PBE run on chalcopyrite CuInS2 (space group I-42d) finished: average volume per atom = 21.9 Å³ per atom; vs measured: volume 21.04 Å³/atom (diffraction)